First-principles data

compound & symmetry & case & theory & calculated band-gap energy [eV] & experimental value \\
\hline
In3Sc2 & P4/m & (100) slab, 3.5 Å thick & HSE06 & 0.0 & - \\
ordered HfS0.2Se1.8 & Cm & - & HSEsol & 1.1 & - \\
Mo5NbTa2 & I4/mmm & - & HSE06 & 0.0 & - \\
SnPb4SSe4 & I4/m & (100) slab, 19.1 Å thick & HSE06 & 1.2 & - \\
Ga2NbZr3C2 & P3m1 & - & r2SCAN+D3(BJ)+SOC & 0.0 & - \\
Sn2Ni3Au2 & R-3m & (10-11) slab, 11.0 Å thick & HSE06 & 0.0 & - \\
WCs2O2F4 & C2/m & (010) slab, 6.1 Å thick & HISS & 5.3 & - \\
HfNb2MoC4 & C2/m & (010) surface, 4.7 Å film & r2SCAN+SOC & 0.0 & - \\
CdCl2 & R-3m & sheet, 3 layers & r2SCAN & 4.4 & bulk CdCl2 (R-3m): band gap 6.4 eV (single crystal, near-normal-incidence reflectance) \\
GaCu3TiTa & Amm2 & - & v2-sregTM & 0.0 & - \\
Pt2YCa & Amm2 & (110) slab, 10.0 Å thick & HSE06 & 0.0 & - \\
Cu2ZnSiS4 & Pmn21 & - & HSE12s & 2.9 & band gap 2.97 eV (wurtz-stannite, 300 K, indirect) \\